Computed values

| compound | symmetry | experiment | theory | result |
|---|---|---|---|---|
| CaDyIr2Al | C2 | - | HSE06 hybrid DFT | V/N 20.1 Å³ per atom |
| orthorhombic V5Si | Cmmm | - | DFT (PBEsol) | electronic density of states near the Fermi level (within about 0.2 eV) 0.960 states/eV per atom |
| Hg3STeSe | Cc | - | HSE06 hybrid DFT | V/N 30.1 Å³ per atom |
| rhombohedral Sr2AgO2Br | R-3m | - | r2SCAN meta-GGA | static relative permittivity 7.1 |
| rhombohedral MoZrSnSe6 | R3 | - | optB86b-vdW | calculated band gap 0.00 eV |
| L12 Fe3Ga | - | volume = 12.67 Å³/atom (diffraction) | DFT-LDA | V/N 11.4 Å³ per atom |
| tetragonal Rb2TeO2F4 | I4/m | - | MS-PBEl | calculated minimum direct band gap 3.679 eV |
| monoclinic B4NPAs2 | Pm | - | MACE-MPA-0 (machine-learned potential) | formation energy from the elements -0.06 eV/atom |